DFT results

BaIrPb in P4/nmm, at 8 GPa
functional: HSE06
density of states within about 0.2 eV of the Fermi level: 0.588 states/eV per atom

BGa3P2Sb2 in Cm, strained +4.5% in shear between [100] and [010]
functional: r2SCAN
density of states within about 0.2 eV of the Fermi level: 0.039 states/eV per atom
energy relative to the unstrained cell: 7.457 meV/atom
shear stress: 2.384 GPa

Cd2PbSe4Zn in P1
functional: LDA
remark: doubtful: it includes the strain energy of another functional's geometry
formation energy: -0.45 eV/atom

chalcopyrite As2MgSi
functional: r2SCAN
onset of strong absorption (10 per μm): 2.612 eV
reflectance at 589 nm: 31.25 %
refractive index at 589 nm: 3.535
extinction coefficient at 589 nm: 0.007
refractive index at 193 nm: 1.616
extinction coefficient at 193 nm: 2.450

Cl4Cs2O2U in C2/m, biaxially strained by +4.5% in the (010) plane
functional: PBEsol
remark: without LO-TO splitting
highest zone-center phonon: 881 cm-1
lab value: unstrained Cl4Cs2O2U (C2/m): highest zone-centre phonon 922 cm⁻¹ (infrared spectroscopy)

Hf2Ti2IrCu in P4/mmm, -1.2% biaxial strain in the (001) plane
functional: r²SCAN+SOC
density of states within about 0.2 eV of the Fermi level: 0.422 states/eV per atom
energy relative to the unstrained cell: 3.413 meV/atom
mean in-plane stress, positive in tension: -2.679 GPa

ordered Hg0.375Zn0.625S0.75Se0.25 in P3m1, biaxially strained by -0.8% in the (0001) plane
functional: HSE06
calculated band gap: 0.68 eV

LuSe4Ta in P2/c
functional: r2SCAN
electron effective mass: 1.22 m_e